Computed values

M08-SO gives GaAl₄As₄Bi [#119] a calculated minimum vertical band gap of 2.935 eV.
r2SCAN0 predicts that delafossite CuScO₂ [#166] (+1% biaxial strain in the (11-20) plane) has a calculated minimum vertical band gap of 4.709 eV, a strain-induced change in total energy of 2.797 meV/atom and a mean in-plane stress σ_∥ (positive = tensile) of 3.515 GPa. Experiment gives unstrained CuScO2 (3-layer polytype, R-3m) an optical gap of 3.88 eV (powder, UV-vis absorption spectra).
evGW0@r2SCAN gives W₂InYO₈ [#164] a calculated minimum vertical band gap of 7.042 eV.
GW (G₀W₀@HSE06) gives wolframite-type TaGaO₄ [#13] (-2.4% biaxial strain in the (001) plane) a calculated minimum vertical band gap of 5.972 eV.
PBE0-1/3 gives InGaN2 [R3m] (at 4 GPa) a calculated minimum vertical band gap of 2.664 eV. Measurements on In0.5Ga0.5N (alloy, wurtzite, P63mc) find a band gap of 1.75 eV (film, 295 K, optical absorption).
evGW0@r2SCAN gives Zn₃Cd₃Se₅Te [#156] a calculated minimum vertical band gap of 1.664 eV.
HLE17 predicts that AuCsSe₃ [#15] (+2.4% shear strain between [001] and [010]) has a calculated minimum vertical band gap of 1.426 eV.
vdW-DF-cx gives Hg₂Mg₃Se₅ [#119] a calculated minimum vertical band gap of 0.575 eV.
HSE gives PdLiRbF₆ [#149] a calculated minimum vertical band gap of 4.605 eV.
r2SCAN+D3(BJ)-ATM predicts that Ba4Zn3HgAs4 [P1] has a calculated minimum vertical band gap of 0.922 eV.
HSE gives LiAgZnSiSe4 [I-4] a calculated minimum vertical band gap of 2.288 eV.
HSE gives In3Ga2P4As [Imm2] (-1.5% biaxial strain in the (001) plane, other dimensions held) a calculated minimum vertical band gap of 1.506 eV, a strain-induced change in total energy of 5.679 meV/atom and a mean in-plane stress σ_∥ (positive = tensile) of -2.611 GPa.
BEEF-vdW predicts that Ca2ZnTe2S [Immm] has a calculated minimum vertical band gap of 1.464 eV.
HSE gives Bi₂SrLi₄ [#166] a calculated minimum vertical band gap of 1.381 eV.
r2SCAN+D3(BJ) predicts that Ga₄Se₃S [#186] (-1.2% biaxial strain in the (0001) plane) has a calculated minimum vertical band gap of 1.870 eV.
HSE gives TiAg₄Te₄ [#121] (-4.5% biaxial strain in the (110) plane, other dimensions held) a calculated minimum vertical band gap of 1.897 eV, a strain-induced change in total energy of 36.80 meV/atom and a mean in-plane stress σ_∥ (positive = tensile) of -4.951 GPa.